Simulation summary

GGA-PBEsol run on gallium aluminum nitride (GaAl2N3) (space group Cm) finished: atomic volume = 10.8 A^3/atom
PBE+U run on K2Fe2As2O9 (space group P-1) finished: atomic volume = 18.0 A^3/atom
PET-OMAD-S (machine-learned potential) run on gold lead phosphide (Au2PbP2) (space group Cmcm), biaxial ε∥ = -1.5%, (001) plane finished: atomic volume = 20.2 A^3/atom [expt.: unstrained Au2PbP2 (Cmcm): volume = 20.64 Å³/atom (diffraction)]
DFT-LDA run on barium sulfide (BaS) (space group F-43m) finished: atomic volume = 40.5 A^3/atom [expt.: BaS (Fm-3m): volume = 32.58 Å³/atom (diffraction)]
r²SCAN run on cadmium hafnium tin oxide (Cd4HfSnO8) (space group P2/m) finished: atomic volume = 12.9 A^3/atom
GGA-PBEsol run on Pd-Zn compound Pd2Zn (space group Cmcm), at a pressure of 8 GPa finished: atomic volume = 13.5 A^3/atom
MACE-MPA-0 (machine-learned potential) run on cubic KZnF3 finished: atomic volume = 14.2 A^3/atom [expt.: volume = 13.29 Å³/atom (diffraction)]
CHGNet 0.3.0 (machine-learned potential) run on cesium lithium indium iodide (Cs2LiInI6) (space group P4/mmm), at a pressure of 0.5 GPa finished: atomic volume = 43.2 A^3/atom